Simulation summary

SnSe2, two-dimensional structure / LDA / CBM depth below vacuum: 5.43 eV
trigonal NbWSe4 (space group P-3m1, No. 164), -0.8% equibiaxial strain in (0001) / r2SCAN+D3(BJ) / density of electronic states g(E) within roughly 0.4 eV on either side of the Fermi level: 0.377 states/eV per atom / elastic strain energy: 1.985 meV per atom / mean in-plane stress σ∥ (positive = tensile): -1.805 GPa
orthorhombic WVO4 (space group Cmmm, No. 65) / PBE (remark: not the ground state) / magnetic moment per atom: 0.33 μB/atom
beta-tridymite SiO2 (space group P63/mmc), -0.8% uniaxial strain along [0001] / HSE06@PBE / calculated lowest direct band-gap energy E_dir: 7.181 eV [expt.: unstrained SiO2 (P42/mnm): optical gap = 8.75 eV (single crystal, 290 K, optical absorption threshold)]